scandium tin antimonide Sc2SnSb (R-3m, no. 166) / DFT-LDA / electronic DOS in a window of about ±0.2 eV centered on the Fermi energy 0.402 states/eV per atom / mean Fermi velocity ⟨vF⟩ 5.772 10⁵ m/s
6H-SiC (P63mc), +3% biaxial strain in the (11-20) plane / r2SCAN meta-GGA / (11-20) out-of-plane strain -0.740 %
SrCuZn2Sn intermetallic (Imm2, no. 44), lattice parameters set to SrAuZn2Sn values / r2SCAN meta-GGA / λ 0.673 / conduction-electron mean free path at 300 K 5.229 nm
Ti2NiAg (P4/mmm) / r2SCAN meta-GGA / electron-phonon resistivity at 300 K 32.1 μΩ cm
Sb (I4/mmm, no. 139) / vdW-DF3-opt2 / volume per atom 27.6 Å³/atom [experimental value: Sb (R-3m): volume 29.99 Å³/atom (78 K, diffraction)]
Mo2SSe2Te (Pm, no. 6), -1% (001) biaxial strain / SevenNet-l3i5+D3(BJ) (machine-learned potential) / softest optical mode frequency at q = 0 (negative if unstable) 83.93 cm-1
ZrHfPt (P4/nmm), on the lattice of ZrTiPt / HSE06 hybrid DFT (remark: doubtful) / electronic DOS in a window of about ±0.2 eV centered on the Fermi energy 0.368 states/eV per atom
Zn2Ge2Bi3As (C2, no. 5) / r2SCAN meta-GGA / E_form 0.06 eV atom⁻¹
mercury lead zinc telluride HgPb2ZnTe4 (C2/m, no. 12), lattice parameters set to HgSn2ZnTe4 values / DFT (PBEsol) (remark: without LO-TO splitting) / highest Γ-point phonon frequency 133 cm-1
Ti2WC2 (Cm) / TM / volume per atom 11.5 Å³/atom
C40 CrSi2 (P6222), +1.5% uniaxial strain along [11-20] / DFT (PBEsol) (remark: without LO-TO splitting) / highest Γ-point phonon frequency 483 cm-1 [experimental value: unstrained CrSi2 (P6422): highest zone-centre phonon 456 cm⁻¹ (single crystal, 295 K, circularly polarised Raman)]
Nb6SbAl (Pm-3, no. 200) / DFT (PBEsol) / electronic DOS in a window of about ±0.2 eV centered on the Fermi energy 1.370 states/eV per atom
calcium indium gallium nitride Ca2InGaN2 (P4mm, no. 99), at a pressure of 9 GPa / r2SCAN meta-GGA / volumetric strain -8.741 %
InGaSTe (P-3m1, no. 164), -1% (0001) biaxial strain / BEEF-vdW / E_strain 1.447 meV/atom / half-trace of the in-plane stress tensor (compression negative) -0.689 GPa
SnGeSi4 (P3m1, no. 156), at a pressure of 2 GPa / PET-OMat-S (machine-learned potential) / direction-averaged lattice contribution to the thermal conductivity at 300 K 36.61 W/mK / lattice thermal conductivity perpendicular to the c axis at 300 K 42.99 W/mK / lattice thermal conductivity κL along c at 300 K 23.85 W/mK / average κL at 300 K (isotopically pure) 41.56 W/mK
NbNi2Sn (Fm-3m) / rSCAN (remark: doubtful: it includes the strain energy of another functional's geometry) / E_form -0.21 eV atom⁻¹
hafnium ruthenium cobalt phosphide HfRuCoP2 (I-4m2, no. 119) / PET-OMat-S (machine-learned potential) / E_form -0.79 eV atom⁻¹
indium aluminum phosphide InAlP2 (R3m, no. 160), biaxially strained by +3% in the (11-20) plane, cell otherwise fixed / DFT (PBEsol) (remark: doubtful) / ⟨ε∞⟩ 9.980 / long-wavelength refractive index n∞ averaged over polarisation directions 3.159 [experimental value: InAlP2 (alloy, F-43m): refractive index 2.9251 (film, at 1735.21 nm, spectroscopic ellipsometry at 1.735 µm)]
Ta2CoAl3 intermetallic (R-3m, no. 166), at a pressure of 10 GPa / r2SCAN meta-GGA / volumetric strain -4.734 %
tin silicide SnSi11 (Pmm2, no. 25), lattice parameters set to GeSi11 values / HSE06 hybrid DFT / theoretical energy band gap 0.66 eV
Mo2GaC MAX phase (P6_3/mmc, no. 194), -1% [1-100] uniaxial strain / AM05 / electronic DOS in a window of about ±0.2 eV centered on the Fermi energy 0.538 states/eV per atom / E_strain 0.976 meV/atom / longitudinal stress in uniaxial tension (+) or compression (−) -2.377 GPa
HfW2O8 (P-3m1), +1.6% biaxial strain in the (0001) plane, other dimensions held / HSE06+D3 / theoretical minimum direct band gap 5.333 eV / E_strain 4.091 meV/atom / half-trace of the in-plane stress tensor (compression negative) 2.722 GPa
scandium indium nitride Sc3InN4 (Pmmm, no. 47) / PBEsol on HSE06 bands + SOC / directionally averaged electron mobility at 300 K 380.7 cm² V⁻¹ s⁻¹ / 300 K electron mobility averaged within the strain plane 519.7 cm² V⁻¹ s⁻¹ / μe,⊥(300 K) along the strain-plane normal 102.7 cm² V⁻¹ s⁻¹ / μp at 300 K (isotropic average) 153.0 cm² V⁻¹ s⁻¹ / mean in-plane hole mobility at 300 K (plane of strain) 130.8 cm² V⁻¹ s⁻¹
L12 Fe3Ga (Pm-3m, no. 221) / vdW-DF2 (remark: without LO-TO splitting) / highest Γ-point phonon frequency 258 cm-1
zirconium tungsten sulfide ZrWS4 (Cm, no. 8) / rVV10 (remark: without LO-TO splitting) / highest Γ-point phonon frequency 377 cm-1
In8P4As3Sb (P3m1, no. 156) / DFT (PBEsol) / G_VRH 26.38 GPa / Young's modulus (Voigt–Reuss–Hill average) 68.73 GPa / elastic stiffness c11 95.30 GPa / elastic stiffness c12 43.68 GPa / elastic stiffness c13 32.65 GPa / elastic stiffness c33 113.8 GPa
cesium copper telluride CsCuTe (P-6m2, no. 187) / evGW0@r²SCAN / theoretical minimum direct band gap 1.441 eV
SrPtAl2 intermetallic (R3m, no. 160) / DFT (PBEsol) / electron-phonon resistivity at 300 K 24.9 μΩ cm
Sr3CaMg2 (P4/mmm) / r2SCAN meta-GGA / D_calc 2.358 g cm⁻³ / average nearest-neighbor distance 3.704 angstrom / unit-cell parameter a 4.186 angstrom / unit-cell parameter c 14.13 angstrom / first-shell ⟨d⟩ at the Sr site 3.909 angstrom
CaNbNO2 (P4mm, no. 99) / DFT (PBEsol) (remark: without LO-TO splitting) / highest Γ-point phonon frequency 834 cm-1
TaNb2Pd3 intermetallic (P4/mmm, no. 123) / HSE06 hybrid DFT (remark: doubtful: it includes the strain energy of another functional's geometry) / E_form -0.36 eV atom⁻¹
Ta2O5 (C2/m) / HSE06 hybrid DFT / theoretical minimum direct band gap 4.904 eV [experimental value: Ta2O5 (Amm2): band gap 4.0 eV (powder, diffuse reflectance)]